First-principles data

Calculations on MnNbGaC in #187 with DFT (r2SCAN) yield a density of states within about 0.2 eV of the Fermi level of 0.235 states/eV per atom, a spin polarisation near the Fermi level of -33.06 %, a shear modulus (Hill average) of 103.2 GPa, a Young's modulus (Hill average) of 250.7 GPa, an elastic constant C11 of 274.2 GPa and an elastic constant C12 of 69.69 GPa.
With DFT (r2SCAN), we obtain for K2TiN2 in #164 (biaxial ε∥ = -2.4%, (0001) plane) a volume of 17.7 Å³/atom.
With DFT-PBEsol, we obtain for cubic In2Ge2O7 (biaxial ε∥ = -0.75%, (111) plane) a volume of 10.5 Å³/atom. As measured, unstrained In2Ge2O7 (C2/m) has a volume of 12.73 Å³/atom (300 K, diffraction).
Calculations on MnCr2Co5 in #65 with DFT-PBEsol yield a density of states within about 0.2 eV of the Fermi level of 1.138 states/eV per atom, a shear modulus (Hill average) of 177.2 GPa, a Young's modulus (Hill average) of 443.2 GPa, a Poisson's ratio (Hill average) of 0.251, a longitudinal speed of sound in a polycrystal of 7.590 km/s and a transverse speed of sound in a polycrystal of 4.377 km/s.
Calculations on Mg2SnSiN4 in #121 (-0.5% [001] uniaxial strain) with DFT (r2SCAN) yield a calculated smallest direct gap of 2.379 eV.
Calculations on Pb7S6Se in #148 with DFT (r2SCAN) (remark: doubtful) yield a hole mass (harmonic mean over directions) of 0.149 m_e.
With hybrid DFT (HSE06), we obtain for AgF2H in #166 (+2% (0001) biaxial strain, out-of-plane dimension fixed) a calculated band gap of 3.57 eV.
Calculations on V3PtB4 in Pmmm (-1.5% biaxial strain in the (001) plane) with DFT (r2SCAN) yield a lattice constant a of 2.931 Å, a lattice constant b of 3.062 Å, a lattice constant c of 8.267 Å, a density of 8.755 g/cm³, a mean distance to the nearest neighbour of 1.990 Å and a shortest distance from Pt to its first shell of neighbours of 2.332 Å.